First-principles data

crystal & symmetry & system & method & calculated band gap [eV] & experimental value \\
\hline
NaCa4(BO3)3 & Pm & - & hybrid DFT (HSE06) & 5.86 & - \\
Ca2ZnN2 & I4/mmm & - & hybrid DFT (HSE06) & 1.62 & band gap = 1.6 eV (crystalline Ca2ZnN2, powder) \\
triclinic MgSnF$_4$ & P-1 & - & hybrid DFT (HSE06) & 4.57 & - \\
rhombohedral Sr$_2$HfSnO$_6$ & R-3 & start: r²SCAN & GW (G0W0@r²SCAN) & 6.58 & - \\
cubic hafnium(IV) nitride & I-43d & - & hybrid DFT (HSE06) & 1.95 & band gap = 1.8 eV (cubic Th3P4 type, nearly direct; spectroscopy combined with theory, soft X-ray spectroscopy) \\
hexagonal CsAlSi & P6$_3$/mmc & - & hybrid DFT (HSE06) & 0.52 & - \\
Be2TiO4 & I-42d & - & hybrid DFT (HSE06) & 4.47 & - \\
tetragonal scandium fluoride & P4/mbm & - & DFT (r2SCAN) & 6.98 & - \\
tetragonal LaNi$_2$P$_2$ & I4/mmm & - & DFT (r2SCAN) & 0.00 & band gap = 0 eV (metallic, no gap) \\
orthorhombic Ru$_2$VGa & Cmcm & - & DFT (PBE) & 0.00 & - \\
tetragonal Li$_3$UO$_4$ & I4/mmm & - & hybrid DFT (HSE06) & 3.66 & - \\
tetragonal LaLu$_5$Rh$_4$ & P4/mmm & - & DFT (r2SCAN) & 0.00 & - \\
orthorhombic lithium bifluoride & Pnnm & - & hybrid DFT (HSE06) & 11.06 & - \\
InGaS2 & C2/c & - & r²SCAN+rVV10 & 0.67 & - \\
Li2MgCl4 & Pc & - & DFT (PBEsol) & 5.39 & - \\
tetragonal silver perrhenate & I4$_1$/a & - & G0W0 with spin-orbit coupling & 4.06 & - \\
triclinic sodium hexafluoroyttrate & P-1 & - & DFT (r2SCAN) & 7.55 & - \\
Rb2WO2F4 & Cm & - & hybrid DFT (HSE06) & 5.87 & - \\
WOBr3 & P-1 & start: r²SCAN & GW (G0W0@r²SCAN) & 1.27 & - \\
anti-Ruddlesden-Popper Ca$_4$Sb$_2$O & - & - & hybrid DFT (HSE06) & 1.56 & - \\
tetragonal CsScO$_2$ & I-42d & - & GW (G0W0@r²SCAN) & 5.95 & - \\
orthorhombic RbLuF$_4$ & Cmcm & - & PBE0 & 8.96 & - \\
tetragonal GdCo$_4$B$_4$ & P4$_2$/nmc & - & DFT (r2SCAN) & 0.00 & - \\
cubic BaSn & Pm-3m & - & r²SCAN+rVV10 & 0.00 & - \\
rhombohedral ScMo$_2$B$_6$ & R-3m & - & DFT (PBEsol) & 0.00 & - \\
tetragonal Cs$_2$YF$_5$ & P4/mmm & - & hybrid DFT (HSE06) & 8.19 & - \\
cubic lithium chromium oxide & Fd-3m & - & r²SCAN+U & 3.43 & - \\
Fe3ZnN & R-3m & - & DFT (r2SCAN) & 0.00 & - \\
hexagonal Cs$_2$Ga$_{18}$Se$_{19}$ & P-6 & - & r²SCAN+rVV10 & 2.17 & - \\
rhombohedral PbTa$_2$V$_2$O$_{11}$ & R-3m & - & hybrid DFT (HSE06) & 4.14 & PbTa2V2O11 (Cm): band gap = 2.24 eV (powder, UV-vis diffuse reflectance) \\
trigonal potassium aluminum tungstate & P-3m1 & - & evGW0 & 7.97 & - \\
tetragonal HgFe$_2$S$_2$ & I4/mmm & - & DFT (PBEsol) & 0.00 & - \\